DFT results

sodium indium chloride (NaInCl4) in R-3m, no. 166; rev-vdW-DF2; volume per atom 24.4 Å³/atom
lead titanium niobium oxide (Pb2TiNbO6) in P4/mmm, no. 123, external pressure of 15 GPa; DFT-PBE; cell length a 5.549 Å; lattice parameter c 3.946 Å; ρ 8.899 g/cm³; ⟨d_NN⟩ 2.120 Å; shortest center-to-vertex distance in the Pb coordination polyhedron 2.775 Å; largest Pb–ligand distance in the first coordination shell 2.782 Å
Zn2PBr in P-6m2, no. 187; DFT-PBEsol (remark: without LO-TO splitting); highest optical phonon frequency at Γ 193 cm^-1
intermetallic IrRhNiAl3 in P3m1, no. 156; DFT-PBEsol; ρ 9.335 g/cm³; ⟨d_NN⟩ 2.528 Å; cell length a 4.177 Å; lattice parameter c 5.118 Å; mean bond length between the Rh site and its 8 nearest neighbours 2.559 Å
tin tantalum sulfide (SnTaS4) in P3m1, no. 156; PBE+D3(BJ); ΔH_f -0.79 eV/atom
indium vanadium telluride (InVTe4) in P21/m, no. 11, FM; DFT-PBE; magnetic moment 0.24 Bohr magnetons per atom
intermetallic ScNbGa4 in F222, no. 22; DFT-PBE (remark: doubtful: it includes the strain energy of another functional's geometry); ΔH_f -0.23 eV/atom
GaB2N2Sb in Cm, at 8 GPa; rVV10; largest Ga–ligand distance in the first coordination shell 2.029 Å; (V − V_0)/V_0 -24.34 %
yttrium tantalum niobium oxide (Y2TaNbO8) in C2, no. 5, under uniaxial strain of +1.2% in the [100] direction; DFT-PBEsol; largest Nb–ligand distance in the first coordination shell 1.930 Å; strain averaged over the two transverse directions -0.392 %
gallium aluminum phosphide (GaAlP2) in P3m1, no. 156; DFT-PBEsol (remark: without LO-TO splitting); highest optical phonon frequency at Γ 436 cm^-1
intermetallic SnCu in R-3m, no. 166; LAK; calculated E_g 0.00 eV
silver copper chloride (AgCuCl2) in R-3m, no. 166; DFT-PBEsol; volume per atom 17.7 Å³/atom
Ta2Mo3Co3 in Amm2; DFT-PBE; largest Ta–ligand distance in the first coordination shell 3.147 Å
cadmium tin magnesium oxide (CdSnMgO3) in Pmm2, no. 25; DFT-PBE; conduction-band effective mass 0.40 mₑ
GeTaVS6, sheet, uniaxially strained in-plane by +1.5%, normal to a shortest lattice vector; PET-OMAD-S (machine-learned potential); elastic strain energy -1.888 meV/atom; σ_2D (uniaxial, tensile positive) 0.126 N/m
ZrTiO4 in P-4m2, at 2 GPa; PET-MAD-S 1.6 (machine-learned potential); volume per atom 10.5 Å³/atom
Hf5VC4 in P-3m1; DFT-PBE; density of states within about 0.2 eV of the Fermi energy 0.311 states/eV per atom
lithium bismuth hafnium oxide (LiBiHf2O6) in I-42m, no. 121, external pressure of 8 GPa; DFT-PBEsol; (V − V_0)/V_0 -4.625 %
YScInN3 in P3m1, -2.4% biaxial strain in the (11-20) plane; MACE-MPA-0 (machine-learned potential); volume per atom 12.7 Å³/atom
CaInNH2 in P-6m2, no. 187; PBE+D3(BJ); volume per atom 19.4 Å³/atom
beta-BiI, biaxially strained by +3% in the (001) plane; PBE+D3(BJ); volume per atom 41.0 Å³/atom; vs experiment: unstrained BiI (C2/m): volume = 39.78 Å³/atom (diffraction)
cadmium carbide (Cd2C) in Fm-3m, no. 225; DFT-r2SCAN (remark: without LO-TO splitting); highest optical phonon frequency at Γ 170 cm^-1
Mn2S3O9 in P63/m, no. 176; DFT-r2SCAN; highest spin moment of any atom 4.260 Bohr magnetons
intermetallic HfMoNi in Imma, no. 74; SevenNet-0 (machine-learned potential); ΔH_f -0.34 eV/atom